{"compound": "Rh3Ga7", "space_group": "Im-3m", "method": "r2SCAN", "calculated E_gap [eV]": 0.00}
{"compound": "tetragonal HgBe₄Te₅", "space_group": "I4̄m2, no. 119", "method": "HSE06", "calculated E_gap [eV]": 1.94}
{"compound": "Sr2Mg2Ta3Fe2Ni2Sb5S2", "space_group": "I-4m2", "method": "r2SCAN", "calculated E_gap [eV]": 0.00}
{"compound": "tetragonal AgMnO₄", "space_group": "I4₁/a, no. 88", "method": "HSE06", "calculated E_gap [eV]": 1.40}
{"compound": "SrGa2O4", "space_group": "P21/c", "method": "HSE06", "calculated E_gap [eV]": 4.92, "experiment": "SrGa2O4 (phase not stated): optical gap 4.7 eV (optical absorption)"}
{"compound": "wolframite-type MgMoO₄", "method": "HSE06", "calculated E_gap [eV]": 4.09, "experiment": "MgMoO4 (C2/m): band gap 4.97 eV (single crystal, optical absorption edge)"}
{"compound": "monoclinic Mg₅Ga₆O₁₄", "space_group": "C2/m, no. 12", "method": "HSE06", "calculated E_gap [eV]": 4.74}
{"compound": "orthorhombic NiSiSe", "space_group": "Pca2₁, no. 29", "method": "DD-r2SCANH with spin-orbit coupling", "calculated E_gap [eV]": 0.33}
{"compound": "tetragonal Li₁₀Ca₉La₆Mg₄Au₁₆Te₁₅", "space_group": "P4/mmm, no. 123", "method": "r2SCAN", "calculated E_gap [eV]": 0.00}
{"compound": "rhombohedral GaN", "space_group": "R3m, no. 160", "method": "DD-r2SCANH with spin-orbit coupling", "calculated E_gap [eV]": 3.56, "experiment": "GaN (wurtzite, P63mc): band gap 3.5 eV (300 K)"}
{"compound": "ZnGa2ON2", "space_group": "P3m1", "system": "start: HSE06", "method": "GW (G0W0 from HSE06)", "calculated E_gap [eV]": 2.86}
{"compound": "Nd2NiPdO5", "space_group": "P41", "method": "an optimally tuned hybrid", "remark": "4f levels left out", "calculated E_gap [eV]": 2.44}
{"compound": "TmHO", "space_group": "F-43m", "method": "HSE06", "remark": "4f levels left out", "calculated E_gap [eV]": 5.10}
{"compound": "trigonal LiP", "space_group": "P3₂21, no. 154", "method": "DD-r2SCANH", "calculated E_gap [eV]": 0.59}
{"compound": "sulvanite (Cu₃VS₄)", "method": "r2SCANh", "calculated E_gap [eV]": 1.86, "experiment": "optical gap 1.3 eV (at an unstated temperature, by infrared absorption)"}
{"compound": "cubic ZnCo₂Se₄", "space_group": "Fd3̄m, no. 227", "method": "HSE06", "calculated E_gap [eV]": 1.07}
{"compound": "Rb2BeSnTe4", "space_group": "Fddd", "method": "r2SCAN+rVV10", "calculated E_gap [eV]": 1.12}
{"compound": "orthorhombic CuBe₂BS₄", "space_group": "Pmc2₁, no. 26", "method": "r2SCAN", "calculated E_gap [eV]": 2.79}
{"compound": "rhombohedral Li₂PbSnTe₃", "space_group": "R3̄m, no. 166", "method": "HSE06", "calculated E_gap [eV]": 0.92}
{"compound": "monoclinic Li₂Sr₂Ca₂Ge₂Te₄Se₃", "space_group": "Cm, no. 8", "method": "HSE06", "calculated E_gap [eV]": 1.69}
{"compound": "orthorhombic BiHfVO₆", "space_group": "P2₁2₁2, no. 18", "method": "an optimally tuned hybrid with spin-orbit coupling", "calculated E_gap [eV]": 4.22}
{"compound": "monoclinic CoNi₄Zn₂Si₈", "space_group": "C2/m, no. 12", "method": "r2SCAN", "calculated E_gap [eV]": 0.00}
{"compound": "AgSbTe4", "space_group": "Cmcm", "method": "rev-vdW-DF2", "calculated E_gap [eV]": 0.00}
{"compound": "Ca7Si16O39", "space_group": "R-3", "method": "an optimally tuned hybrid", "calculated E_gap [eV]": 9.10}
{"compound": "tetragonal Al₂CrO₆", "space_group": "P4₂/mnm, no. 136", "method": "HSE06", "calculated E_gap [eV]": 0.00}
{"compound": "orthorhombic Sn₃TeS₅", "space_group": "I2₁2₁2₁, no. 24", "method": "HSE06", "calculated E_gap [eV]": 1.82}
{"compound": "Cs4BaSr3Sb3AsO12", "space_group": "P3", "method": "G0W0 with spin-orbit coupling", "calculated E_gap [eV]": 5.10}
{"compound": "SO2", "space_group": "Aea2", "method": "HSE06", "calculated E_gap [eV]": 4.06}
{"compound": "trigonal CaHf₄TiCo₄PtSb₆", "space_group": "P3m1, no. 156", "method": "HSE06", "calculated E_gap [eV]": 0.23}
{"compound": "orthorhombic CsMgH₃", "space_group": "Pmmn, no. 59", "method": "HSE06", "calculated E_gap [eV]": 3.95}
{"compound": "Hg2AuPO4", "space_group": "Pbam", "method": "HSE06", "calculated E_gap [eV]": 2.03}
{"compound": "monoclinic Ba₃CaMg₅Bi₆", "space_group": "Cm, no. 8", "method": "r2SCAN", "calculated E_gap [eV]": 1.11}